First-principles data

1. Mg2SSe (R-3m), (11-20) surface, 7.5 Å film: PBEsol ionization potential 5.16 eV
2. Sn3SSe5 (P31m), sheet, 2 layers: r2SCAN+rVV10 (remark: doubtful) ionization potential 6.47 eV
3. Sb2Te3 (Pnma), sheet, 2 layers: LDA ionization potential 4.85 eV
4. indium monobromide (Cmcm), sheet, 2 layers: LDA ionization potential 4.73 eV
5. scheelite-type hafnium germanate(001) slab, 8.0 Å film: PBEsol ionization potential 7.38 eV
6. BiSbSe2Te (R3m), sheet, 1 layer: r2SCAN+rVV10 ionization potential 5.79 eV
7. GeSiO4(100) slab (Cmmm), 9.2 Å film: PBE+D3 ionization potential 7.68 eV
8. MnP2GeSe6, neutral vacancy on the selenium sublattice (V_{Se}) in a sheet, 30-atom cell: HSE06 ionization potential 5.64 eV
9. HfTiO4 (C2), (100) surface, 7.3 Å film: HSE06 ionization potential 8.74 eV
10. W2Mo2Se6TeS, sheet: r2SCAN (remark: doubtful) ionization potential 5.43 eV
11. GaAlSe3(010) slab (Cm), 5.7 Å film: vdW-DF ionization potential 5.27 eV
12. indium monophosphide, (110) film, about 10 Å thick, with As for the outermost P: PBEsol ionization potential 4.93 eV
13. HfZrO4 (P21/m), (010) surface, 3.6 Å film: PBEsol ionization potential 6.14 eV
14. GaAl2P3(11-20) slab (P3m1), 7.7 Å film: PBE ionization potential 5.66 eV
15. aluminium monoxycarbide(11-20) slab (P-6m2), 5.2 Å film: optB88-vdW ionization potential 5.05 eV
16. zinc blende ZnSe(110) slab (F-43m), 9.8 Å film: revPBE ionization potential 5.48 eV [measured: ionisation energy = 6.82 eV ((110) face)]